PET-MAD-S 1.6 (machine-learned potential) run on TaNb7 (space group I4/mmm) finished: mean atomic volume = 18.2 Å3/atom
PET-MAD-S 1.6 (machine-learned potential) run on CdSnBi2 (space group Fm-3m), at 6 GPa finished: mean atomic volume = 25.6 Å3/atom
r2SCAN+D3(BJ)-ATM run on A15 Ti3Ir finished: mean atomic volume = 15.4 Å3/atom [observed: volume = 15.71 Å³/atom (diffraction)]
PET-OMat-S+D3(BJ) (machine-learned potential) run on Bi2S3 (bismuth trisulfide) (space group P2_1/m) finished: mean atomic volume = 27.2 Å3/atom [observed: Bi2S3 (Pnma): volume = 24.91 Å³/atom (diffraction)]
LDA run on Pt2CoAl4 (space group P4/mmm) finished: mean atomic volume = 14.4 Å3/atom
HSE06 run on vacancy-ordered double perovskite Rb2SeBr6, -2.4% uniaxial strain along [111] finished: mean atomic volume = 34.0 Å3/atom
PET-OMAD-S (machine-learned potential) run on Zr4Pt7Ge6 (space group Im-3m) finished: mean atomic volume = 16.5 Å3/atom
rigid-ion Morse (force field) run on inverse spinel dimagnesium titanate (space group Imma), +1.5% biaxial strain in the (001) plane finished: mean atomic volume = 11.1 Å3/atom